DFT results

crystal  symmetry  system  theory  remark  result  observed
ordered CaI1.25Cl0.75  #8  -  rVV10  -  volume 36 Å³ per atom  -
L10 AuCu  -  -  rMS-RPBEl  -  volume 14 Å³ per atom  volume = 14.39 Å³/atom (diffraction)
RbSbTe2  #166  -  PBEsol  -  computed minimum vertical band gap 1.163 eV  -
MgAgAs  P4/nmm  -  LDA  doubtful: it includes the strain energy of another functional's geometry  E_form -0.3 eV per atom  -
Cd3HgS3Se  Pm  -  vdW-DF3-opt2  -  E_form -0.5 eV per atom  -
monoclinic gallium sesquiselenide  -  -0.8% equibiaxial strain in (001)  PBEsol  without LO-TO splitting  highest Γ-point phonon frequency 281 cm-1  -
MnGaSi  #139  +2% equibiaxial strain in (001)  HSE06  -  volume 14 Å³ per atom  -
ZrNiSi2  P4/nmm  -  PET-OMAD-S (machine-learned potential)  -  Voigt–Reuss–Hill shear modulus 89.66 GPa; polycrystalline Young's modulus (Hill) 220.8 GPa; C11 237.0 GPa; C12 90.90 GPa; C13 98.73 GPa; C33 186.5 GPa  -
LiTaIrIn  #216  -  PET-OMat-S (machine-learned potential)  without LO-TO splitting  highest Γ-point phonon frequency 393 cm-1  -
Cs2WO2S2  #15  -2.25% equibiaxial strain in (001)  PBEsol  -  E(ε) − E(0) 2.631 meV atom⁻¹; average in-plane stress (tensile positive) -0.690 GPa  -
tin(IV) oxide  #14  -  HSE06  -  computed bandgap 2.7 eV  SnO2 (phase not stated): band gap = 3.6 eV (macroscopic bulk)
CdZn2STe2  #119  uniaxial strain ∥ [001]: +3%  PBEsol  -  volume 27 Å³ per atom  -
RbTaAs2  #122  -  PBEsol  -  E_form -0.1 eV per atom  -
Sc2PbGe  #6  -  HSE06  -  D(E) averaged from about 0.4 eV below to about 0.4 eV above EF 0.434 states/eV per atom; highest zone-center phonon frequency of the computed cell 242.4 cm-1; mixing enthalpy with respect to Cmcm ScPb and Cmcm ScGe 81.02 meV atom⁻¹  -
W2CuCS2  P3m1  on the lattice of Nb2CuCS2  LDA  -  D(E) averaged from about 0.2 eV below to about 0.2 eV above EF 0.467 states/eV per atom  -
In3PSb2  #156  -  r2SCAN  -  E_form -0.2 eV per atom  -
ordered YIn1.5Al1.5  #47  -  LDA  -  E_form -0.5 eV per atom  -
Cs2TlCl3  #71  +0.75% equibiaxial strain in (001)  PET-OMAD-S+D3(BJ) (machine-learned potential)  -  lowest optical-branch frequency at the BZ center (negative for an imaginary mode) -50.16 cm-1  -
ikunolite (Bi4S3)  R-3m  -  PET-OMAD-S (machine-learned potential)  -  volume 27 Å³ per atom  volume = 27.83 Å³/atom (diffraction)
BaAlSn  #187  -  HSE06  without LO-TO splitting  highest Γ-point phonon frequency 317 cm-1  -
LaNaOSe  #129  -  r2SCAN  doubtful  direction-averaged hole mass mh (harmonic mean) 0.715 mₑ  -
LaAu2ZnCd  #22  -  r2SCAN+D3(BJ)-ATM  -  volume 22 Å³ per atom  -
Ag2Au2Al  #12  -  LDA  -  E_form -0.2 eV per atom  -
CrGe4  #229  -  r2SCAN  -  lowest optical-branch frequency at the BZ center (negative for an imaginary mode) -63.65 cm-1  -